DFT results

Within r²SCAN, Mg<sub>2</sub>STe (P3m1) is found to have a lowest optical phonon at the zone centre (negative if imaginary) of 66.55 cm⁻¹, a mean lattice thermal conductivity at 300 K of 11.69 W/(m K), a lattice thermal conductivity across the c axis at 300 K of 12.92 W/(m K), a lattice thermal conductivity along the c axis at 300 K of 9.236 W/(m K) and a mean lattice thermal conductivity at 300 K with a single isotope of each element of 12.36 W/(m K). Measurements on InS (Pnnm) find a smallest direct gap of 2.58 eV (orthorhombic, single crystal, 10 K, optical absorption). orthorhombic InS (Pnnm) was studied in HSEsol, where its theoretical smallest direct gap equals 2.225 eV. Within r²SCAN, AcRhH<sub>6</sub> (R-3m) (-2% biaxial strain in the (0001) plane) is found to have an energy relative to the unstrained cell of 3.779 meV/atom and a mean in-plane stress, positive in tension of -3.055 GPa. InBiO<sub>4</sub> (P2/c) (-1.5% biaxial strain in the (001) plane) was studied in r2SCAN+SOC, where its theoretical band gap equals 0.3 eV. Within PBEsol, AlScIn<sub>2</sub>N<sub>4</sub> (R-3m) is found to have an elastic Debye temperature of 620.8 K. In the lab, unstrained SnO (P4/nmm) shows a smallest direct gap of 2.27 eV. α-SnO (P4/nmm) (-3% uniaxial strain along [110]) was studied in optB88-vdW, where its theoretical smallest direct gap equals 1.891 eV. Within PET-OMat-S (machine-learned potential), MoWCo<sub>6</sub> (Cmmm) is found to have a shear modulus (Hill average) of 118.6 GPa, a Young's modulus (Hill average) of 301.9 GPa, a highest zone-centre vibration of the computed cell of 249.1 cm⁻¹, an energy of mixing from MoCo3 and WCo3 in the I4/mmm structure of 0.525 meV/atom, a Poisson's ratio (Hill average) of 0.273 and a longitudinal speed of sound in a polycrystal of 5.804 km/s. Within OFR2, LuAuSi (P6<sub>3</sub>mc) is found to have a density of states within about 0.2 eV of the Fermi level of 0.273 states/eV per atom. Li<sub>2</sub>SiSSe<sub>2</sub> (Imm2) was studied in MS0, where its electron effective mass equals 0.45 m_e. Within HISS, MgHg<sub>3</sub>ZnTe<sub>5</sub> (R3m) (at 1.5 GPa) is found to have a volume of 32 Å³/atom. Within BLYP, Y3Au2Ge (P4/mmm) is found to have a volume of 24 Å³/atom. Within r²SCAN, Rb<sub>2</sub>CuBr<sub>3</sub>Cl (Amm2) (remark: not the ground state) is found to have a density of 3.314 g/cm³, a mean distance to the nearest neighbour of 2.663 Å, a lattice constant a of 4.430 Å, a lattice constant b of 10.52 Å, a lattice constant c of 10.96 Å and a mean distance from the Cu site to its 4 nearest neighbours of 2.394 Å. Zn<sub>3</sub>AsI<sub>3</sub> (Pm) was studied in PBEsol, where its hole mass (harmonic mean over directions) equals 0.286 m_e, its shear modulus (Hill average) equals 14.00 GPa, its Young's modulus (Hill average) equals 35.54 GPa, its Poisson's ratio (Hill average) equals 0.269 and its longitudinal speed of sound in a polycrystal equals 2.942 km/s. Within HSE06, HfVPd2Si4 (P4/mmm) is found to have a formation energy of -0.5 eV/atom. Sr<sub>3</sub>SeTe<sub>2</sub> (Immm) was studied in optB88-vdW, where its volume equals 35 Å³/atom. Within r²SCAN, Ta2NbSi (Ama2) (+1% biaxial strain in the (010) plane, other dimensions held) is found to have a density of states within about 0.2 eV of the Fermi level of 1.014 states/eV per atom, an energy relative to the unstrained cell of 4.268 meV/atom and a mean in-plane stress, positive in tension of 4.230 GPa.